Calculated properties

C2 Ge3 Pb5 (space group #160)
functional: DFT (PBEsol)
V/N: 26.1 A^3/atom

C1 Si5 (space group #21), +3% (010) biaxial strain
functional: DFT (r2SCAN)
V/N: 16.9 A^3/atom

N8 Ti3 Y5 (space group #166), C2/m atomic arrangement with 50% mixed pairs
functional: SevenNet-0 (machine-learned potential)
V/N: 12.6 A^3/atom

β-MoSi2, -3% strain applied along the [0001] axis
functional: SOGGA11
V/N: 13.5 A^3/atom
measured: unstrained MoSi2 (I4/mmm): volume = 13.42 Å³/atom (diffraction)